DFT (PBEsol) predicts that the Y-Cu-Sn compound YCuSn (P6₃mc) has a volume of 20.8 Å³/atom. r2SCAN meta-GGA predicts that SrBaO4 (C2/m) has a volume of 15.3 Å³/atom. When BaSe2 (C2/c) is measured, the volume is 33.10 Å³/atom (diffraction). PET-MAD-S 1.6 (machine-learned potential) gives barium diselenide (I4/mmm) a volume of 33.2 Å³/atom. DFT (PBEsol) predicts that Mo3W2Ru (P4/mmm) has a volume of 15.2 Å³/atom. vdW-DF2 predicts that GaB₂N₂P (I-4m2) has a volume of 10.2 Å³/atom. rVV10 predicts that Zr2S4Br3Cl (P1) has a volume of 25.9 Å³/atom. HSE06 hybrid DFT gives magnesium cadmium nitride (Mg₂CdN₂) (I4/mmm) a volume of 12.9 Å³/atom. Measurements on ScTe (P63/mmc) find a volume of 24.71 Å³/atom (293 K, diffraction). r2SCAN meta-GGA gives scandium monotelluride (P-6m2) a volume of 25.6 Å³/atom. PET-MAD-S 1.6 (machine-learned potential) predicts that Na₅CuO₂Te (P4/mmm) has a volume of 20.2 Å³/atom. DFT (PBEsol) gives Pd6In3Mg2Ga (Cmmm) a volume of 16.1 Å³/atom. r2SCAN meta-GGA predicts that the Rh-Cu compound Rh₃Cu (P4/mmm) has a volume of 13.2 Å³/atom. r2SCAN meta-GGA predicts that iron manganese boride (Fe₃MnB₂) (Fmm2) has a volume of 9.3 Å³/atom.